Simulation summary

crystal, space group, system, method, remark, result, experimental value
CuGaCl4, I-4, -, PBEsol+U, doubtful, hole effective mass mh* harmonically averaged over directions 2.786 m_0, -
C28H14O6, No. 14, 2 GPa, MVS, -, hole effective mass mh* harmonically averaged over directions 2.243 m_0, -
C14N2H6SeS, No. 1, -, r2SCAN+D3(BJ), doubtful, hole effective mass mh* harmonically averaged over directions 0.490 m_0, -
CsBaHgBi, No. 216, in the unit cell of RbBaHgBi, optB88-vdW, -, hole effective mass mh* harmonically averaged over directions 0.323 m_0, -
SrSiV2O8, No. 164, -, DFT (PBEsol), doubtful: the cell's symmetry or starting geometry may have kept it from a lower structure, hole effective mass mh* harmonically averaged over directions 1.780 m_0, -
ordered MgSe0.5S0.5, No. 26, -, DFT (PBEsol), doubtful, hole effective mass mh* harmonically averaged over directions 0.655 m_0, -
HgMg6Te7, No. 119, -, r2SCAN meta-GGA, -, hole effective mass mh* harmonically averaged over directions 0.600 m_0, -
C14N2H6TeSe, No. 1, -, mTASK, doubtful, hole effective mass mh* harmonically averaged over directions 0.507 m_0, -
PbSrBiSbO6, No. 216, -, MS-PBEl, -, hole effective mass mh* harmonically averaged over directions 0.616 m_0, -
ordered Mg0.4Hg0.6S, No. 119, -, MS1, -, hole effective mass mh* harmonically averaged over directions 0.379 m_0, -
PbSrInSbO6, No. 216, -, DFT (PBEsol), doubtful, hole effective mass mh* harmonically averaged over directions 1.206 m_0, -
Zn7STe6, No. 119, -, r2SCAN meta-GGA, -, hole effective mass mh* harmonically averaged over directions 0.257 m_0, -
ZrS3, No. 63, 1.5 GPa, rMS-RPBEl, -, hole effective mass mh* harmonically averaged over directions 1.089 m_0, "ZrS3 (P21/m) at ambient pressure: hole mass = 0.87 m_e (along b, nano-ARPES)"
C3Br5AuClN, No. 11, -, r2SCAN+D3(BJ), doubtful: the cell's symmetry or starting geometry may have kept it from a lower structure, hole effective mass mh* harmonically averaged over directions 2.306 m_0, -
gahnite (ZnAl2O4), -, -0.5% axial strain in the [110] direction, LAK, doubtful, hole effective mass mh* harmonically averaged over directions 0.957 m_0, -
PbMgSe2, No. 59, -, vdW-DF3-opt2, -, hole effective mass mh* harmonically averaged over directions 0.215 m_0, -
Li6UO6, No. 166, "under biaxial strain of +3% in the (0001) plane, other dimensions fixed", r2SCAN meta-GGA, doubtful, hole effective mass mh* harmonically averaged over directions 2.613 m_0, -
Ca4Hf3O10, No. 139, -, AM05, -, hole effective mass mh* harmonically averaged over directions 1.329 m_0, -
LaAlTiO5, No. 15, in the unit cell of LaAlSiO5, r2SCAN meta-GGA, -, hole effective mass mh* harmonically averaged over directions 2.985 m_0; 50th-percentile optical transition energy 8.975 eV, -
AsFCl2, No. 8, -, mTASK, -, hole effective mass mh* harmonically averaged over directions 1.581 m_0, -
SiC, No. 156, "(11-20) biaxial strain, ε = -1%", DFT (PBEsol), -, "hole effective mass mh* harmonically averaged over directions 0.578 m_0; strain energy per atom 3.637 meV/atom; average in-plane normal stress (+ tensile, − compressive) -5.683 GPa", "unstrained SiC (6H, P63mc): hole mass = 1 m_e"
Sn2SiGeO8, No. 119, -, EV93, -, hole effective mass mh* harmonically averaged over directions 2.878 m_0, -
LiBi4Nb3O14, No. 15, +1.5% shear deformation between [001] and [010], DFT (PBEsol), -, hole effective mass mh* harmonically averaged over directions 1.200 m_0; strain energy per atom 0.532 meV/atom; stress in shear 0.847 GPa, -
Sr3WO6, No. 225, 3 GPa, mBJ, doubtful, hole effective mass mh* harmonically averaged over directions 2.117 m_0, -
orthorhombic CsPbBr3, No. 62, "under biaxial strain of -1.5% in the (010) plane, other dimensions fixed", r2SCAN meta-GGA, -, "hole effective mass mh* harmonically averaged over directions 1.447 m_0; strain energy per atom 2.150 meV/atom; average in-plane normal stress (+ tensile, − compressive) -0.555 GPa", unstrained CsPbBr3 (Pnma): hole mass = 0.26 m_e (angle-resolved photoelectron spectroscopy)
AsGaO3, No. 99, -, DFT-LDA, -, hole effective mass mh* harmonically averaged over directions 0.983 m_0, -
GeH2Br2, C2/m, on the lattice of GeH2Cl2, DFT-LDA, doubtful: it relaxed to a cell whose proportions differ from the given one's by over 8%, hole effective mass mh* harmonically averaged over directions 0.995 m_0, -
hemusite (Cu6SnMoS8), -, +3.6% shear deformation between [110] and [001], DFT-LDA, -, hole effective mass mh* harmonically averaged over directions 0.563 m_0, -
C6H2Cl2O4, No. 14, "under biaxial strain of +2% in the (001) plane, other dimensions fixed", r2SCAN meta-GGA, -, hole effective mass mh* harmonically averaged over directions 3.624 m_0, -
CdP2, Pna21, -1% biaxial strain in the (100) plane, GLLB-SC, -, hole effective mass mh* harmonically averaged over directions 0.570 m_0, -
beta-SnSe, No. 63, "under biaxial strain of +3% in the (001) plane, other dimensions fixed", AK13, -, hole effective mass mh* harmonically averaged over directions 0.163 m_0, "unstrained SnSe (orthorhombic, Pnma): hole mass = 0.15 m_e (density-of-states)"
Ca8Sn3GeP8, No. 1, -, r2SCAN meta-GGA, -, hole effective mass mh* harmonically averaged over directions 0.781 m_0, -